At the DFT (r2SCAN) level, B$_{8}$Si$_{2}$Y$_{5}$ (space group P4/mbm, tetragonal) shows an elongation of the Wulff shape of 1, a flatness of the minimum-surface-energy crystal shape of 1.235, a surface area fraction of the dominant form on the equilibrium crystal shape of 50 %, a mean surface energy of the equilibrium morphology of 1.64 J/m², an E$_{f}$ of a 5 nm nanoparticle of -0.560 eV atom⁻¹ and a sphericity of the equilibrium crystal shape of 0.94.
According to DFT (r2SCAN), a dilute La impurity in N$_{5}$Nb$_{4}$ (space group I4/m, tetragonal) has an enthalpy of solution of La substituting for Nb of -0.18 eV, a solution energy of La on the Nb site at saturation of 3.56 eV, a ΔV per La-for-Nb substitution of 14.7 Å3 and an E$_{b}$(La_Nb–vacancy) of 1.22 eV.
According to r2SCAN+rVV10, K2ZrO3 (space group Pnma) has a total magnetic moment per atom of 0.00 μ_B/atom.
At the r2SCAN+U level, a neutral vacancy on the nickel sublattice in schafarzikite-type NiO$_{4}$Sb$_{2}$ shows a M$_{tot}$(with vacancy) − M$_{tot}$(pristine) of 4 μ_B.
At the DFT (r2SCAN) level, Hf$_{3}$N$_{2}$Sn (space group P6$_{3}$/mmc, hexagonal) shows an average volume per atom of 14.8 Å³ per atom.
At the r2SCAN+rVV10 level, Ba$_{4}$IrO$_{6}$ (space group R$\bar{3}$c, rhombohedral) shows an average volume per atom of 17.1 Å³ per atom.
According to DFT (r2SCAN), MnO$_{4}$Sc$_{2}$(111) surface (space group Fd$\bar{3}$m, cubic) has a surface energy γ of 1.62 J/m².
According to RPBE, RhTe$_{2}$(100) surface (space group Pa$\bar{3}$, cubic) has an O adsorption energy (RPBE) of 1.992 eV, an E$_{ads}$ of OOH (RPBE) of 3.98 eV and a RPBE adsorption energy of O relative to that of OOH of -1.99 eV.
According to DFT (r2SCAN), the (11-21) surface of LaNi2Ga3 (space group P6/mmm) (no spin) has a surface energy γ of 1.30 J/m².
At the DFT (r2SCAN) level, Mn4Ta2O9 (space group P-3c1) shows a largest site-resolved magnetic moment of 4.14 μ_B, a J$_{s}$ of 0.00 T and a lowest energy among non-FM spin configurations, referenced to FM of -66 meV per magnetic atom. Experiment gives it an ordered moment of 4.8 μB (trigonal corundum-derived, for Mn, 1 K, powder neutron diffraction).
At the DFT (r2SCAN) level, Cu$_{3}$Te$_{2}$ (space group P4mm, tetragonal) (remark: +0.40 eV on another face) shows a r²SCAN ΔE$_{ads}$(H) of 0.654 eV.
At the hybrid DFT (HSE06) level, pyrite-type RuS$_{2}$ shows a calculated smallest direct band-gap energy E$_{g}$,dir of 2.12 eV. Experimentally, RuS2 (Pa-3) has a smallest direct gap of 1.85 eV.
According to hybrid DFT (HSE06), AgMo$_{2}$O$_{8}$Tm (space group P4/nnc, tetragonal) has an enthalpy of formation of -2.14 eV atom⁻¹.
At the DFT (r2SCAN) level, CoTc$_{3}$(30$\bar{3}$1) surface (space group P6$_{3}$/mmc, hexagonal) shows a surface energy γ of 2.98 J/m².
At the r2SCAN+rVV10 level, CsGaS$_{2}$-mC16 shows a crystallographic density D$_{x}$ of 3.67 g/cm^3, an E$_{compound}$ − E$_{competing}$ phases of 26 meV per atom and an E$_{coh}$ per atom of 3.75 eV atom⁻¹.
At the DFT (r2SCAN) level, CoCu$_{6}$O$_{8}$ (space group Fm$\bar{3}$m, cubic) shows a total magnetic moment per atom of 0.06 μ_B/atom.
At the the study of a defect (r2SCAN+rVV10, against HSE06's band edges) level, oxygen at an interstitial site in Se$_{2}$Zr (space group P$\bar{3}$m1, trigonal) shows a defect formation energy E$_{f}$ (E$_{F}$ at midgap, most favorable chemical potentials) of 1.83 eV and a formation energy of the interstitial with the Fermi level at midgap, referenced to the pure element of -1.78 eV.
According to DFT (r2SCAN), ErZn$_{12}$ (space group I4/mmm, tetragonal) (remark: 4f moments left out) has a total magnetic moment per atom of 0.00 μ_B/atom.
According to r2SCAN, from the Fermi surface, Al$_{3}$Hf$_{2}$Pd (space group P6$_{3}$/mmc, hexagonal) has an average plasma frequency of 3.53 eV.
According to DFT (r2SCAN), B$_{18}$Pd$_{42}$S (space group P3, trigonal) (non-spin-polarized) has an enthalpy of formation of -0.23 eV atom⁻¹.
At the the study of a defect in HSE06 (with r2SCAN+rVV10's lattice and size correction) level, beryllium-site antimony in BeTe$_{2}$Zn (space group P$\bar{4}$m2, tetragonal) shows a donor level below the CBM (HSE06) of 1.19 eV, a defect acceptor charge transition level (CTL) relative to E$_{V}$ from the HSE06 hybrid functional of 1.63 eV and a HSE06 energy separation between the deepest defect level and the nearest band edge of 1.19 eV.
According to DFT (r2SCAN), Ca$_{2}$N$_{4}$SrW (space group Pbca, orthorhombic) has a bulk modulus K of 79 GPa.
At the DFT (r2SCAN) level, a dilute Os impurity in Ta$_{3}$W (space group Immm, orthorhombic) shows an E$_{sol}$(Os) of -1.50 eV, an E$_{sol}$(Os) at the solubility limit of -0.01 eV and an Os-induced volume change per dopant atom of -2.9 Å3.
According to r2SCAN+rVV10, BiAuW2O8 (space group C2/m) has a crystallographic density D$_{x}$ of 9.31 g/cm^3, an E$_{compound}$ − E$_{competing}$ phases of 75 meV per atom and an E$_{coh}$ per atom of 5.65 eV atom⁻¹.